Simulation summary

BaMgC2O6 [#167]; HSE06@PBE; theoretical direct band gap: 6.527 eV
InGa3O6 [#8], uniaxial strain ∥ [001]: +1.6%; HSE06@PBE; theoretical direct band gap: 3.289 eV [experiment: In0.5Ga1.5O3 (alloy, monoclinic beta-Ga2O3 type (dominant), C2/m): band gap = 4.55 eV (film)]
wurtzite magnesium telluride; PBE; theoretical direct band gap: 2.517 eV [experiment: band gap = 3.49 eV (β, wurtzite, direct)]
Ba2LaNbSe6 [#12]; PBE; theoretical direct band gap: 0.426 eV
ZnSnN2 (zinc tin nitride) [#166], at the lattice parameters of ZnGeN2; PBE; theoretical direct band gap: 1.498 eV
MgZn5Se6 [P3m1]; HSE06@PBE; theoretical direct band gap: 2.620 eV
YSc2InN4 [#119]; HSEsol; theoretical direct band gap: 1.774 eV
zinc-blende CdS [F-43m], -2% uniaxial strain along [001]; PBE; theoretical direct band gap: 1.091 eV [experiment: unstrained CdS (F-43m): band gap = 2.5 eV]
In2GaAlO6 [#8]; HSE06@PBE; theoretical direct band gap: 3.191 eV
MgHgZn2Te4 [#115], uniaxial strain ∥ [100]: -0.75%; r²SCAN; theoretical direct band gap: 1.190 eV
In3GaTe2Se2 [#5], uniaxial strain ∥ [001]: -2.4%; LAK; theoretical direct band gap: 1.356 eV
KLaTi2O6 [#38]; HSE06; theoretical direct band gap: 3.925 eV
Cd2ZnSeTe2 [Imm2], +4.5% shear strain between [010] and [001]; HSE06@PBE; theoretical direct band gap: 1.469 eV
KAlO2 (potassium aluminate) [#227]; vdW-DF-cx; theoretical direct band gap: 3.061 eV
La2ZnPbO6 [#123]; PBEsol (remark: doubtful: the gap is so narrow that the bands may be crossed or inverted); theoretical direct band gap: 1.730 eV
YVN2Br2 [#160], at 1 gigapascals; PBE; theoretical direct band gap: 1.213 eV
Hf3ZrO8 [#38]; PBEsol; theoretical direct band gap: 4.506 eV
WMoS2Se2 [#156], uniaxial ε_[11-20] = +2%, ε_⊥ = 0; HSE06@PBE; theoretical direct band gap: 1.995 eV [experiment: WMoS2Se2 (alloy, P63/mmc): optical gap = 1.74 eV (nanostructure, UV-Vis absorbance)]
GaAlN2 [P4/mmm], -0.8% biaxial strain in the (001) plane; PBE0@PBE; theoretical direct band gap: 4.262 eV
MgZn2S3 [#31]; HSE06@PBE; theoretical direct band gap: 3.634 eV
Sb2TeSe [#156]; HSE06@PBE (remark: doubtful: the step to a band edge, which was taken from another method's bands, may not hold here); theoretical direct band gap: 0.162 eV
HgMgSe2 [#156]; r2SCAN0; theoretical direct band gap: 1.946 eV
GaB3P4 [#8]; r²SCAN; theoretical direct band gap: 1.049 eV
PbGeSSe [#6]; PBE0@PBE; theoretical direct band gap: 1.246 eV
AlSb [F-43m], at 0.5 GPa; GW (G0W0@PBE); theoretical direct band gap: 2.143 eV [experiment: AlSb (zincblende, F-43m) at ambient pressure: smallest direct gap = 2.3 eV (0 K, at zone centre)]
cubic rubidium cadmium fluoride; GW (G0W0@PBE); theoretical direct band gap: 7.859 eV
MnSiN2 (manganese silicon nitride) [#33], (001) plane strained biaxially by +2.4%; r²SCAN; theoretical direct band gap: 2.614 eV
Al6PAs2Sb3 [#6]; HSE06; theoretical direct band gap: 1.221 eV
Y2InGaO6 [#187], (0001) plane strained biaxially by +1%; AM05; theoretical direct band gap: 2.658 eV
Mg6SeSTe4 [#143]; LDA; theoretical direct band gap: 1.919 eV
3R-tungsten disulfide [#160], (0001) plane strained biaxially by -0.75%; GFN1-xTB (tight binding); theoretical direct band gap: 2.227 eV [experiment: unstrained WS2 (3R, R3m): smallest direct gap = 2.06 eV (77 K, A exciton transition energy, exciton binding not added)]
diamond cubic silicon [#227]; PBEsol0; theoretical direct band gap: 3.951 eV [experiment: smallest direct gap = 3.4 eV (300 K)]